DFT results

At the hybrid DFT (HSE06) level, MoSe<sub>2</sub> [P-6m2, no. 187] shows a computed band gap of 1.62 eV. Measurements on MoSe2 (P-6m2) find an optical gap of 1.56 eV (film, 1 layer, micro-photoluminescence peak).
According to r²SCAN+rVV10, LaCu<sub>2</sub>Si<sub>2</sub> [I4/mmm, no. 139] has a computed band gap of 0.00 eV. When it is measured, the band gap is 0 eV (ThCr2Si2 type, a metal, no gap).
At the hybrid DFT (HSE06) level, Al<sub>4</sub>Sb<sub>2</sub>O<sub>9</sub> [P-3, no. 147] shows a computed band gap of 4.30 eV.
According to hybrid DFT (HSE06), Ba2TiO4 [Cmcm] has a computed band gap of 3.63 eV.
According to hybrid DFT (HSE06), SnWO<sub>4</sub> [Cc, no. 9] has a computed band gap of 1.98 eV. In experiments on SnWO4 (β, P213), the optical gap is 2.91 eV (powder, microcubes).
At the DFT-PBE level, Mo<sub>2</sub>BC [Cmcm, no. 63] shows a computed band gap of 0.00 eV. Experiment gives it a band gap of 0 eV (a metal, no gap).
According to hybrid DFT (HSE06), K<sub>3</sub>Ag<sub>3</sub>Bi<sub>2</sub> [R-3m, no. 166] has a computed band gap of 1.48 eV.
According to r²SCAN+rVV10, Ga3IrS3 [Cm] has a computed band gap of 1.96 eV.
At the hybrid DFT (HSE06) level, HgCdGeTe<sub>4</sub> [I-4, no. 82] shows a computed band gap of 0.91 eV.
According to r²SCAN+rVV10, Cs<sub>2</sub>AuF [Pmmm, no. 47] has a computed band gap of 1.99 eV.
According to DFT (r2SCAN), LuRh<sub>3</sub>C [Pm-3m, no. 221] has a computed band gap of 0.00 eV.
At the DFT (r2SCAN) level, NaPd<sub>3</sub>Tl<sub>6</sub> [P6/mmm, no. 191] shows a computed band gap of 0.00 eV.
According to hybrid DFT (HSE06), antifluorite K<sub>2</sub>S has a computed band gap of 3.30 eV.
At the hybrid DFT (HSE06) level, BiTeBr [P3m1, no. 156] shows a computed band gap of 1.62 eV. In the lab, BiTeBr (P3m1) shows an optical gap of 0.55 eV (light polarised E parallel to c).
At the DFT (r2SCAN) level, La3AgGeS7 [P63] shows a computed band gap of 2.29 eV. As measured, it has a band gap of 2.5 eV (hexagonal).
According to r²SCAN+rVV10, ZrNiH4 [I41/a] has a computed band gap of 0.00 eV.
At the DFT (r2SCAN) level, NaIrS<sub>2</sub> [P6<sub>3</sub>/mmc, no. 194] shows a computed band gap of 1.24 eV.
According to hybrid DFT (HSE06), Hg<sub>3</sub>ZrTe<sub>2</sub>Br<sub>6</sub> [P-3m1, no. 164] has a computed band gap of 3.11 eV.
At the r²SCANh level, Nd<sub>2</sub>TiO<sub>2</sub>Se<sub>3</sub> [C222<sub>1</sub>, no. 20] (remark: 4f levels left out) shows a computed band gap of 1.17 eV.
At the DFT-PBE level, Mg<sub>2</sub>PdAg [Fm-3m, no. 225] shows a computed band gap of 0.00 eV.
According to hybrid DFT (HSE06), BaSr<sub>2</sub>Br<sub>5</sub>Cl [Pm, no. 6] has a computed band gap of 5.05 eV.
At the GW (G0W0@r²SCAN) level, TlSbO3 [P-31c] (start: r²SCAN) shows a computed band gap of 4.17 eV.
At the hybrid DFT (HSE06) level, VO<sub>2</sub>F [P1, no. 1] shows a computed band gap of 3.16 eV.
At the r²SCAN+rVV10 level, NaZnScTe<sub>3</sub> [Cmcm, no. 63] shows a computed band gap of 1.17 eV.